Computed values

PBEsol predicts that trigonal Mg1 Pb2 S2 Se1 in P3̄m1 has a G_VRH of 30.82 GPa, a modulus of elasticity (Hill average) of 79.42 GPa, a C11 of 94.29 GPa, a C12 of 41.77 GPa and a C13 of 48.08 GPa.
PBEsol on HSE06 bands + SOC predicts that trigonal Al1 Ba1 Ge1 H1 in P3m1 has a basal-plane μ_p at 300 K of 204.3 cm²/Vs, a c-axis hole mobility at 300 K of 83.47 cm²/Vs, a hole mobility at 300 K averaged over directions in the strained plane of 204.3 cm²/Vs and a μ_p normal to the strained plane at 300 K of 83.47 cm²/Vs.
PBE0 predicts that 2H-CuInO₂ in P6₃/mmc has a computed direct band gap of 3.383 eV.
HSE06@PBE predicts that 4H-ZnS has a computed direct band gap of 3.450 eV. Measurements on ZnS (P63mc) find a band gap of 3.85 eV (4H).
HSE06@PBE predicts that defect chalcopyrite CdGa₂Te₄ has a computed direct band gap of 1.855 eV.
HSE06 predicts that ZnTe in F-43m (-3.6% biaxial strain in the (001) plane, other dimensions held) has a computed band gap of 2.6 eV. In experiments on unstrained ZnTe (F-43m), the band gap is 2.39 eV (2 K).
PBEsol predicts that tetragonal Ag1 Al2 Cu1 S4 in I4̄ has a density ρ of 3.799 g/cm^3, an average distance from each atom to its closest neighbor of 2.295 angstrom, a length of lattice vector a of 5.422 angstrom, a lattice constant c of 10.52 angstrom, an average distance from Cu to its 4 nearest neighbors of 2.298 angstrom and an average distance from Ag to its 4 nearest neighbors of 2.479 angstrom.
PET-MAD-S 1.6 (machine-learned potential) predicts that CrB-type NiB (+2% biaxial strain in the (001) plane) has an average volume per atom of 8 Å³ per atom. When unstrained NiB (Cmcm) is measured, the volume is 8.02 Å³/atom (diffraction).